Benchmark for TmP5O14 (C2/c)

Volume: calculated: r²SCAN 12.62 Å³/atom | measured: 12.58 Å³/atom (diffraction)